Computed values

Task: estimate the r2SCAN meta-GGA result for AuScO2 (R-3m).
Answer: volume 13.8 Å³/atom

Q: What does HSE06 hybrid DFT give for KScSe2 (R-3m)?
A: The volume is 26.2 Å³/atom.

Task: estimate the r2SCAN+U result for Mn2InSbO6 (P-1).
Answer: volume 12.6 Å³/atom

Q: What does r2SCAN+rVV10 give for SnTa2O6 (C2/c)?
A: The volume is 12.8 Å³/atom.
Experiment gives SnTa2O6 (Cc) a volume of 12.85 Å³/atom (diffraction).

Task: estimate the r2SCAN meta-GGA result for BeGeSi2As2 (Cmc21).
Answer: volume 19.8 Å³/atom

Task: estimate the r2SCAN meta-GGA result for KSr2Si3ON5 (P21/c).
Answer: volume 14.1 Å³/atom

Q: What does r2SCAN meta-GGA give for TiTlB (Cmcm)?
A: The volume is 16.2 Å³/atom.

Q: What does r2SCAN meta-GGA give for Zr7N9 (P-31m)?
A: The volume is 13.5 Å³/atom.